Calculated properties

1. Li3Al2 (R-3m): vdW-DF3-opt2 volume 15.9 Å³/atom
2. FeGe(OH)6 (P1): vdW-DF-cx magnetic moment per atom 0.29 μ_B/atom
3. cubic perovskite potassium magnesium trifluoride: revPBE+D3 calculated min. direct gap 7.56 eV
4. Fe2P-type dinickel phosphide: LAK spin moment per Ni atom 0.00 μB
5. filled skutterudite CeRu₄P₁₂: MS2 volume 15.2 Å³/atom
6. β-gallia (C2/m): B3LYP calculated band gap 4.24 eV; vs expt.: band gap 4.9 eV (direct)
7. SnGeS3 (P21/c): PBE0 enthalpy of formation -0.43 eV atom⁻¹
8. cadmium chromium selenide spinel: HSEsol bulk modulus B 79 GPa; vs expt.: bulk modulus 81 GPa (powder, 300 K, synchrotron XRD in helium)
9. gamma-Ni₃₁Si₁₂: r2SCANh G_iso 75.2 GPa, E_iso 203 GPa, ν (polycrystalline) 0.352, stiffness matrix element C11 343 GPa, stiffness matrix element C12 188 GPa, stiffness matrix element C13 168 GPa; vs expt.: Ni31Si12 (P321): Young's modulus 177 GPa (average for polycrystalline thin film)
10. EuF2 (Fm-3m): DFT (r2SCAN) enthalpy of formation -4.09 eV atom⁻¹; vs expt.: formation enthalpy -1188 kJ/mol (298 K, Knudsen effusion with gas dissociation energy)
11. CaTi2O4-type magnesium chromite: revTPSS G_iso 99.8 GPa, E_iso 256 GPa, ν (polycrystalline) 0.283, stiffness matrix element C11 352 GPa, stiffness matrix element C12 133 GPa, stiffness matrix element C13 82.8 GPa
12. wurtz-kesterite Li₂ZnSnSe₄: DFT (r2SCAN) atomisation energy per atom 3.20 eV atom⁻¹
13. ErFeO3 (Pnma): HSEsol (remark: 4f levels left out) calculated min. direct gap 3.54 eV; vs expt.: ErFeO3 (Pnma): band gap 2.1 eV (nanostructure)
14. BaY2CuO5 (Pnma): r2SCAN0 calculated min. direct gap 5.29 eV
15. pyrochlore neodymium zirconate: r2SCAN, harmonic (remark: without LO-TO splitting) highest optical phonon frequency at Γ 752 cm⁻¹
16. galena (lead sulphide): PBE0 high-frequency relative permittivity 12.5; vs expt.: electronic permittivity 18.4 (rock-salt)
17. α-germanium monoselenide: r2SCAN+rVV10 lattice constant a 10.957 angstrom, cell length b 3.798 angstrom, lattice constant c 4.547 angstrom; vs expt.: a = 10.82, c = 4.403 Å (orthorhombic black-phosphorus-like, Pnma setting, X-ray diffraction, on the paper's own axes)
18. fluorite CdF2 (Fm-3m): rev-vdW-DF2 G_iso 29.7 GPa, E_iso 81.3 GPa, ν (polycrystalline) 0.368, stiffness matrix element C11 174 GPa, stiffness matrix element C12 66.5 GPa, stiffness matrix element C13 66.5 GPa; vs expt.: shear modulus 33.01 GPa (fluorite, 295 K, Hill average of single-crystal constants, ultrasonic pulse), Poisson's ratio 0.358 (fluorite, 295 K, Hill average of single-crystal constants, ultrasonic pulse), C11 184 GPa (fluorite, single crystal, 295 K), C12 68 GPa (fluorite, single crystal, 300 K, ultrasonic)
19. RhGa₃ (P4₂/mnm): r2SCAN+D3 lattice constant a 6.463 angstrom, lattice constant c 6.513 angstrom; vs expt.: a = 6.481, c = 6.527 Å (powder XRD)
20. EuSe2 (I4/mcm): DFT (r2SCAN) volume 26.1 Å³/atom
21. Re₃B (Cmcm): MS2 enthalpy of formation -0.16 eV atom⁻¹
22. ytterbium arsenide (YbAs) (Fm-3m): rVV10 enthalpy of formation -1.14 eV atom⁻¹; vs expt.: formation enthalpy -61.8 kcal/mol, or -1.34 eV/atom (NaCl structure)
23. Eu₂ZnGe₂OS₆ (P-42₁m): B3LYP enthalpy of formation -1.41 eV atom⁻¹
24. PbBrF (P4/nmm): revPBE+D3 bulk modulus B 45 GPa